First-principles data

With r2SCAN meta-GGA, we obtain for TaLaO$_{4}$ (P2/c) a V/N of 13.8 Å³/atom. As measured, TaLaO4 (Cmc21) has a volume of 13.70 Å³/atom (diffraction). Calculations on MoTa$_{3}$Si$_{2}$ (Fmm2) with HSE06 hybrid DFT yield a V/N of 15.6 Å³/atom. With BEEF-vdW, we obtain for Zn$_{2}$HgSe$_{3}$ (Cc) a V/N of 26.4 Å³/atom. With r2SCAN meta-GGA, we obtain for Ga2Al2B3P7 (I-4m2) a V/N of 16.4 Å³/atom. With HSE12+SOC, we obtain for Na$_{3}$TeF (Pm$\bar{3}$m) (-1.6% equibiaxial strain in (001)) a V/N of 20.0 Å³/atom. Calculations on 2H-AlAgO$_{2}$ with PET-OMat-S+D3(BJ) (machine-learned potential) yield a V/N of 11.1 Å³/atom. In the lab, it shows a volume of 11.09 Å³/atom (diffraction). With HSE06 hybrid DFT, we obtain for In$_{2}$AuSrGe (I4mm) (+0.5% uniaxial deformation along [110]) a V/N of 24.8 Å³/atom. Calculations on MoW$_{4}$Ta (P$\bar{1}$) with SevenNet-l3i5 (machine-learned potential) yield a V/N of 16.3 Å³/atom. Calculations on Li$_{5}$NaH$_{4}$At$_{2}$ (C222) with OFR2 yield a V/N of 15.3 Å³/atom. Calculations on ordered In0.5Al0.25Ga0.25S (P1, No. 1) with BEEF-vdW yield a V/N of 27.9 Å³/atom. Calculations on Zn$_{2}$HgMgTe$_{4}$ (Cm) with HSE06 hybrid DFT yield a V/N of 31.7 Å³/atom. Calculations on Zr$_{3}$As$_{4}$ (I$\bar{4}$3d) with r2SCAN meta-GGA yield a V/N of 19.4 Å³/atom. With r2SCAN meta-GGA, we obtain for TiMoAuAl (Pmmm) a V/N of 15.6 Å³/atom. Calculations on MgCd3S4 (P3m1) (-1.5% uniaxial strain along [0001]) with HSEsol yield a V/N of 23.9 Å³/atom. Calculations on MgYAu2Ga2 (P-3m1) with r2SCAN+rVV10 yield a V/N of 19.0 Å³/atom. Calculations on ScCsSe$_{2}$ (P$\bar{3}$m1) with PET-OMAD-S (machine-learned potential) yield a V/N of 28.3 Å³/atom. Calculations on BiSbV$_{2}$O$_{8}$ (P2) with r2SCANh yield a V/N of 16.1 Å³/atom. Calculations on SnAu$_{7}$ (Fm$\bar{3}$m) with HSE12 yield a V/N of 18.2 Å³/atom. Calculations on LaPtSi (Fdd2) with MACE-MPA-0 (machine-learned potential) yield a V/N of 22.6 Å³/atom. Calculations on Al$_{2}$Sr$_{3}$As$_{4}$ (C2/c) (-0.75% equibiaxial strain in (100)) with PET-OMat-S (machine-learned potential) yield a V/N of 27.2 Å³/atom. Calculations on IrLiO$_{2}$ (P$\bar{3}$m1) with DFT (PBEsol) yield a V/N of 10.3 Å³/atom. Calculations on Ga$_{2}$BaS$_{2}$Te$_{2}$ (Cccm) with r2SCAN meta-GGA yield a V/N of 31.7 Å³/atom. With r2SCAN meta-GGA, we obtain for MgLiNaS$_{2}$ (I$\bar{4}$m2) a V/N of 20.3 Å³/atom. Calculations on Sr$_{2}$SiF$_{8}$ (C2/m) with r2SCANh yield a V/N of 14.0 Å³/atom.